Simulation summary

B1 silver bromide was studied in PBE, where its volume per atom equals 24.9 Å³/atom. In experiments on it, the volume is 24.04 Å³/atom (diffraction). Within rigid-ion Morse (force field), Mg2GeO4 [Fd-3m] (+0.75% biaxial strain in the (001) plane) is found to have a strain energy Es of 0.917 meV atom⁻¹ and an average in-plane stress (tensile positive) of 1.865 GPa. Within PBEsol, CuAu-ordered GaAlAs2 (under uniaxial strain of -3.6% in the [001] direction, other dimensions fixed) is found to have a strain energy Es of 10.24 meV atom⁻¹ and a tension-positive uniaxial stress of -4.023 GPa. rock salt strontium telluride [Fm-3m] was studied in TPSS, where its calculated smallest direct gap equals 2.559 eV. In experiments on SrTe (Fm-3m), the smallest direct gap is 3.6 eV (optical spectroscopy). Within MS2, diamond cubic tin (+2.25% equibiaxial strain in (110), other strain components zero) is found to have a D(E) averaged from about 0.2 eV below to about 0.2 eV above EF of 0.066 states/eV per atom. tetragonal CsKH2F4 [I422] was studied in LDA, where its electron effective mass m* equals 0.51 mₑ. Within PBE, tetragonal RuO2 (ruthenium dioxide) [P42/mnm] is found to have a D(E) averaged from about 0.2 eV below to about 0.2 eV above EF of 0.592 states/eV per atom. ReB2-type osmium diboride was studied in PET-OMAD-S (machine-learned potential) (remark: without LO-TO splitting), where its top zone-centre optical mode equals 699 cm-1. CsCl-type IrAl was studied in PBEsol, where its unit cell dimension a equals 2.989 Å, its crystal density equals 13.63 g/cm^3 and its nearest-neighbor distance averaged over all atoms equals 2.588 Å. Experiment gives it a = 2.983 Å (powder) and a density of 13.709 g/cm³ (X-ray). NbW [Pm-3m] was studied in PET-OMAD-S (machine-learned potential), where its volume per atom equals 16.5 Å³/atom. Within PBEsol, Zn2SeO [P-4m2] (remark: doubtful: the cell and its end members may not have kept one structure) is found to have an energy of mixing ΔE_mix (reference states: ZnSe and ZnO, both in space group F-43m) of 158.2 meV atom⁻¹. Within PBEsol, antifluorite lithium oxide (at a pressure of 10 GPa) (remark: doubtful) is found to have a harmonic mean of the directional hole effective masses of 1.323 mₑ. Within PBEsol, cubic Nb3Ag [Pm-3m] is found to have a D(E) averaged from about 0.2 eV below to about 0.2 eV above EF of 1.267 states/eV per atom, an average electron speed at the Fermi level of 3.836 10⁵ m/s, a Drude ħω_p (rms average over x, y and z) of 6.345 eV and an orientation-averaged ρλ product of 5.871 10⁻¹⁶ Ω m². cubic rubidium antimonide [Fm-3m] was studied in PBEsol (remark: without LO-TO splitting), where its top zone-centre optical mode equals 82 cm-1. Within PBE+D3, delafossite AgInO2 [R-3m] (+2.4% biaxial strain in the (0001) plane) (remark: doubtful) is found to have a harmonic mean of the directional hole effective masses of 1.462 mₑ. Within PBE, Rh3Cu [P-6m2] is found to have a volume per atom of 13.8 Å³/atom.